At the DFT (r2SCAN) level, Ga₂Ru₃B₂ (Cmmm) (cell parameters taken from Ru₃Al₂B₂) shows an average DOS within approximately ±0.2 eV of the Fermi level of 0.416 states/eV per atom, a modulus of rigidity (Hill average) of 77.76 GPa, an E_VRH of 212.6 GPa, a VRH Poisson's ratio of 0.367, a polycrystalline longitudinal sound velocity of 6.111 km s⁻¹ and a transverse sound velocity vt of the polycrystalline aggregate of 2.802 km s⁻¹.

According to MACE-MPA-0 (machine-learned potential), WCu3 (P4/mmm) has a formation energy per atom of 0.18 eV atom⁻¹.

According to DFT (LDA), cesium diuranate (Cs₂U₂O₇) (C2/m) has a calculated VBM–CBM gap of 1.53 eV.

At the r2SCAN+D4 level, Ga₄TeSe₃ (P6₃mc) (+1.5% uniaxial strain parallel to [11̄00]) shows an effective mass of electrons of 0.12 mₑ.

According to DFT (r2SCAN), Al₄Te₃O₃ (Cm) (remark: doubtful) has a direction-averaged hole mass mh (harmonic mean) of 1.329 mₑ.

At the PET-OMat-S (machine-learned potential) level, InPt₄Fe₃ (Pmmm) shows a modulus of rigidity (Hill average) of 65.00 GPa, an E_VRH of 167.7 GPa, a VRH Poisson's ratio of 0.290, a polycrystalline longitudinal sound velocity of 3.870 km s⁻¹, a transverse sound velocity vt of the polycrystalline aggregate of 2.106 km s⁻¹ and a Debye temperature ΘD from the average sound velocity of 283.3 K.

At the DFT (PBEsol) level, CoPt7 (I4/mmm) shows a volume of 14.5 A^3/atom.

At the rVV10 level, C₆H₈N₂ (P2₁/c) shows a volume of 8.6 A^3/atom. Measurements on it find a volume of 9.21 Å³/atom (296 K, diffraction).

According to DFT (r2SCAN), BiAu₂BaSb (P2₁/m) has a formation energy per atom of -0.66 eV atom⁻¹.

At the DFT (LDA) level, Fe₂ThSi₂ (I4/mmm) (-1.2% uniaxial strain parallel to [100]) shows an average DOS within approximately ±0.2 eV of the Fermi level of 0.624 states/eV per atom.

According to DFT (LDA), Cu₂NbTi₃ (P4/mmm) has an average DOS within approximately ±0.2 eV of the Fermi level of 1.387 states/eV per atom.

According to vdW-DF3-opt2, CsGeO₆I (P312) (remark: doubtful) has a direction-averaged hole mass mh (harmonic mean) of 2.788 mₑ.